PBEsol predicts that Co (Fm-3m) has an atomic volume of 10.4 Å^3/atom. Measurements on it find a volume of 11.13 Å³/atom (291 K, diffraction).

PBE+D3(BJ) gives a neutral vacancy on the tin sublattice (site 2 of 2) in ordered Sn0.75Ge0.25O2 (Immm, no. 71) (24-atom cell, from the pure elements) (remark: doubtful: it includes the strain energy of another functional's geometry) an E_form of 12.04 eV.

PBE+D3(BJ) predicts that InBi2SbS2Te4 (Pm, no. 6) has an a of 7.290 Å, a cell length b of 4.175 Å, a length of lattice vector c of 9.969 Å, a theoretical density of 6.934 g/cm3, an average nearest-neighbor distance of 2.881 Å and a cell angle beta (conventional cell) of 104.0 deg.

HSE06@PBE gives PtSnSSe3 (Pm, no. 6) a theoretical electronic band gap of 0.58 eV.

PBE predicts that a neutral vacancy on the oxygen sublattice (site 3 of 6) in Zr3NbO8 (Pmm2, no. 25) (24-atom cell) (remark: doubtful) has an electronic density of states near the Fermi level (within about 0.4 eV) of 0.306 states/eV per atom.

LDA predicts that a (100)-oriented surface of tetragonal GeO2 (11.2 Å film) has an EA of 6.24 eV.

PBE predicts that CsCl-type AlSc has an electronic density of states near the Fermi level (within about 0.4 eV) of 0.517 states/eV per atom.

SevenNet-0 (machine-learned potential) gives a substitutional oxygen impurity at the nitrogen site (site 3 of 3) in Zr6CN3 (R3, no. 146) (1 in 9) a substitution energy E_sub of -1.58 eV.

PBE predicts that Ni3Ta (Pmmn, no. 59) has a formation energy of -0.36 eV per atom.

r2SCAN+D3(BJ) gives a (100)-oriented surface of ordered ZrSi0.5Ge0.5 (Pmn21, no. 31) (7.6 Å film) a γ_surf of 2.02 J/m².

PBEsol predicts that a (11-20)-oriented surface of V2ZrCN2 (P3m1, no. 156) (7.6 Å film) has a work function φ of 3.47 eV.

MACE-MPA-0 (machine-learned potential) predicts that SnLiNO (Pca21, no. 29) has a formation energy of -0.98 eV per atom.

PBEsol gives a substitutional chlorine impurity at the sulfur site in defect chalcopyrite Ga2ZnS4 (1 in 20) a M_tot per cell of 0.926 Bohr magnetons and a maximum site-projected spin moment of 0.183 Bohr magnetons.

PBEsol gives Ti2NCl (P-3m1) a lowest optical phonon frequency at Γ (imaginary shown as negative) of 101.1 cm⁻¹.

PBEsol predicts that ordered Al0.5Ga0.5N (Cm, no. 8) has an atomic volume of 11.2 Å^3/atom.

r2SCAN predicts that RbSbF6 (R-3, no. 148) has an atomic volume of 16.1 Å^3/atom.